* HfMoO<sub>4</sub> (P4/mmm): DFT (PBEsol) (remark: not the ground state) atomic volume 10.2 Å³ per atom
* ZnCdGa<sub>4</sub>O<sub>8</sub> (F-43m): DFT (PBEsol) atomic volume 11.0 Å³ per atom
* WZrSiGe (Pmm2): DFT (PBEsol) atomic volume 16.7 Å³ per atom
* PdWTe<sub>4</sub> (P-3m1): rev-vdW-DF2 atomic volume 26.5 Å³ per atom
* aluminum telluride (P-3m1): PBE+D3(BJ) atomic volume 26.6 Å³ per atom
* ordered Hf<sub>0.5</sub>Ti<sub>0.5</sub>N (Pmmn), -1.5% equibiaxial strain in (001): DFT (PBE) atomic volume 10.5 Å³ per atom
* ordered Zr<sub>0.25</sub>Hf<sub>0.75</sub>O<sub>2</sub> (Cm): SevenNet-l3i5 (machine-learned potential) atomic volume 14.3 Å³ per atom
* Zn5S2Se2Te (R3m), +1.6% biaxial strain in the (10-10) plane: Stillinger-Weber (force field) atomic volume 23.4 Å³ per atom
* anatase titanium dioxide (I4<sub>1</sub>/amd), P = 9 GPa: PET-OMAD-S (machine-learned potential) atomic volume 10.8 Å³ per atom [experiment: TiO2 (I41/amd) at ambient pressure: volume 11.36 Å³/atom (diffraction)]
* CoPt<sub>4</sub>Ni<sub>3</sub> (P4mm): DFT (PBEsol) atomic volume 12.9 Å³ per atom
* Ba<sub>2</sub>TiRuO<sub>6</sub> (Fm-3m): DFT (PBEsol) atomic volume 12.5 Å³ per atom
* Ta<sub>3</sub>PtSi<sub>4</sub> (Pm), +1% equibiaxial strain in (001): DFT (PBEsol) atomic volume 15.2 Å³ per atom
* Zn<sub>3</sub>TlPAs<sub>2</sub> (P-6m2), +1% equibiaxial strain in (0001): optB88-vdW atomic volume 23.2 Å³ per atom
* GeSiAs2O (Cc): DFT (PBEsol) atomic volume 20.4 Å³ per atom
* MgCdW<sub>2</sub>O<sub>6</sub> (R3): DFT (PBE) atomic volume 11.7 Å³ per atom
* ZnCdSn<sub>2</sub>O<sub>6</sub> (R3), +1.2% strain applied along the [0001] axis: PET-MAD-S 1.6+D3(BJ) (machine-learned potential) atomic volume 12.1 Å³ per atom
* Ni (Fm-3m): PET-OMat-S (machine-learned potential) atomic volume 10.8 Å³ per atom [experiment: volume 10.94 Å³/atom (diffraction)]
* Ir<sub>2</sub>ZnSi<sub>2</sub> (P-3m1), +0.5% equibiaxial strain in (0001): DFT (PBE) atomic volume 15.2 Å³ per atom
* cadmium pyroborate (P-1): PET-OMAD-S (machine-learned potential) atomic volume 11.7 Å³ per atom [experiment: volume 11.68 Å³/atom (293 K, diffraction)]
* In<sub>2</sub>B<sub>2</sub>N<sub>3</sub>As (Pmm2): DFT (PBE) atomic volume 14.0 Å³ per atom
* gold(I) chloride (P4<sub>2</sub>/ncm): MACE-MPA-0+D3(BJ) (machine-learned potential) atomic volume 25.5 Å³ per atom
* ordered Mg<sub>0.75</sub>Zn<sub>0.25</sub>S (Pm-3m), P = 6 GPa: PET-OMat-S (machine-learned potential) atomic volume 16.4 Å³ per atom
* CaPd2As2 (I4/mmm), -3% biaxial strain in the (001) plane: DFT (r2SCAN) atomic volume 18.4 Å³ per atom
* rock-salt indium monotelluride, P = 1.5 GPa: PBE+D3 atomic volume 29.1 Å³ per atom [experiment: InTe (Fm-3m) at ambient pressure: volume 29.22 Å³/atom (diffraction)]